Calculated properties

At the r2SCAN+D3(BJ) level, 24H-CdI2 shows a lattice constant a of 4.258 Å, a lattice constant c of 82.87 Å, a density of 5.609 g/cm³, a mean distance to the nearest neighbour of 3.000 Å and a mean spacing of the layers of 6.906 Å. In the lab, it shows a = 4.24, c = 82.02 Å (diffraction). In the lab, CdI2 (phase not stated) shows a density of 5.64 g/cm³.

At the PBE level, Au (remark: doubtful) shows a lattice constant a of 4.155 Å and a mean distance to the nearest neighbour of 2.938 Å. Experimentally, Au (Fm-3m) has a = 4.078 Å (fcc, 298 K).

According to PBE, a Li substitutional on Ca (LiCa) (site 1 of 2) in monoclinic Ca2ZnGe3H2 (Pm, monoclinic) (1 in every 8 substituted) has a lattice constant a of 4.871 Å, a lattice constant b of 4.070 Å, a lattice constant c of 7.222 Å, a mean distance from the doped site to its 3 nearest neighbours of 2.466 Å and a change in volume per atom of 0.141 %.

According to PBE, a Sr substitutional on Ba (SrBa) (site 1 of 2) in orthorhombic Ba3HfTi2O9 (Pmm2, orthorhombic) (1 in every 6 substituted) has a lattice constant a of 4.065 Å, a lattice constant b of 12.12 Å, a lattice constant c of 4.175 Å, a mean distance from the doped site to its 12 nearest neighbours of 2.892 Å and a change in volume per atom of -1.182 %.

At the PBE level, monoclinic ordered SnGe1.5Si0.5N4 (C2, monoclinic) shows a lattice constant a of 9.988 Å, a lattice constant b of 6.957 Å and a lattice constant c of 7.056 Å.

According to PBEsol, tetragonal ordered In0.5Al0.5Sb (P-4m2, tetragonal) has a lattice constant a of 4.481 Å, a lattice constant c of 6.338 Å, a density of 5.027 g/cm³, a mean distance to the nearest neighbour of 2.716 Å and a mean distance from In to its 4 nearest neighbours of 2.804 Å.

According to PBEsol, Ga substituting for Al (site 1 of 4) in Al4PAs3 (R3m) (under +3% of biaxial strain in the (0001) plane ({111} on the underlying cubic axes), 1 in 16) has a lattice constant a of 4.097 Å, a lattice constant c of 38.38 Å, a mean distance from the doped site to its 4 nearest neighbours of 2.464 Å and a change in volume per atom of -0.018 %.

According to rVV10, Ta substituting for Zr in ZrMoTe4 (P21/m) (12.5% Ta) has a lattice constant a of 6.594 Å, a lattice constant b of 3.725 Å, a lattice constant c of 14.15 Å, a mean distance from the doped site to its 6 nearest neighbours of 2.845 Å and a change in volume per atom of -0.532 %.

According to PBE+D3(BJ), I substituting for Te (next to 3 Nb) in NbWSe2Te2 (P3m1) (1 in 8) has a lattice constant a of 3.452 Å, a lattice constant c of 13.14 Å, a mean distance from the doped site to its 3 nearest neighbours of 2.818 Å and a change in volume per atom of 0.582 %.

At the r2SCAN level, trigonal ordered Sn0.25Ge0.625Si0.125 (P3m1, trigonal) shows a lattice constant a of 4.145 Å and a lattice constant c of 13.67 Å.

According to PBEsol, Si substituting for Al (site 2 of 2) in NbNiAl2 (I-4m2) (1 in 18) has a lattice constant a of 3.766 Å, a lattice constant c of 8.087 Å, a mean distance from the doped site to its 12 nearest neighbours of 2.712 Å and a change in volume per atom of -0.480 %.

According to PBEsol, orthorhombic PdNiSi2 (Pmn21, orthorhombic) has a lattice constant a of 3.388 Å, a lattice constant b of 5.369 Å, a lattice constant c of 5.828 Å, a density of 6.932 g/cm³, a mean distance to the nearest neighbour of 2.333 Å and a shortest distance between two atoms of 2.332 Å.